First-principles data

* SrPbO2 (Pma2): revPBE+D3(BJ) calculated smallest direct gap 1.098 eV
* Li2CdSiO4 (C2/m), +2.4% biaxial strain in the (001) plane: BLYP calculated band gap 2.6 eV
* Ba4Cr3SnO12 (C2/m): PBE+U lattice constant a 9.847 Å, lattice constant b 5.698 Å, lattice constant c 9.851 Å, β of the conventional cell 109.3 °
* ordered Hf0.5Ti0.5B2 (P6/mmm), +3.6% uniaxial strain along [0001], other dimensions held: MACE-MPA-0 (machine-learned potential) lowest optical phonon at the zone centre (negative if imaginary) 179.5 cm⁻¹
* CsCl-type ZrRu, +1.2% biaxial strain in the (001) plane: GGA-PBE volume 18 Å³ per atom [expt.: unstrained ZrRu (Pm-3m): volume = 17.16 Å³/atom (diffraction)]
* gamma-TiAl (P4/mmm): optB88-vdW bulk modulus 114 GPa [expt.: TiAl (γ, P4/mmm): bulk modulus = 110 GPa (298 K)]
* phenacite-type Ge3N4, -2.25% uniaxial strain along [1-100]: LDA calculated smallest direct gap 2.384 eV
* hexagonal MoP, +2.4% biaxial strain in the (0001) plane: GGA-PBEsol lattice constant a 3.286 Å, lattice constant c 3.126 Å, density 7.209 g/cm³, mean distance to the nearest neighbour 2.458 Å, shortest distance from P to its first shell of neighbours 2.458 Å, longest distance from P to its first shell of neighbours 2.458 Å [expt.: unstrained MoP (P-6m2): density = 7.34 g/cm³; unstrained MoP (hP2, P-6m2): a = 3.23 Å]
* CuPt (P4/mmm), at 3 GPa: vdW-DF2 mean Fermi velocity 4.295 10⁵ m/s
* ordered Si0.25Ge0.75 (Cmcm): GGA-PBE calculated band gap 0.2 eV
* TaNb2N3 (R32), -3% biaxial strain in the (0001) plane, other dimensions held: GGA-PBEsol lowest optical phonon at the zone centre (negative if imaginary) 261.9 cm⁻¹
* TaWS4 (P-6m2), -2% biaxial strain in the (0001) plane: LDA density of states within about 0.2 eV of the Fermi level 0.390 states/eV per atom
* ordered ZrS1.5Se0.5 (P3m1): PET-OMAD-S+D3(BJ) (machine-learned potential) volume 21 Å³ per atom
* CoSbS (P213), -1.5% uniaxial strain along [001], other dimensions held: GGA-PBE calculated band gap 0.5 eV [expt.: unstrained CoSbS (phase not stated): band gap = 0.69 eV (from high-temperature resistivity, resistivity Arrhenius fit)]
* Mg2PBr (R3m): GLLB-SC mean electron mass 0.29 electron masses
* InGaScAlO6 (Cm): GGA-PBEsol shortest distance from O to its first shell of neighbours 1.800 Å, longest distance from O to its first shell of neighbours 2.132 Å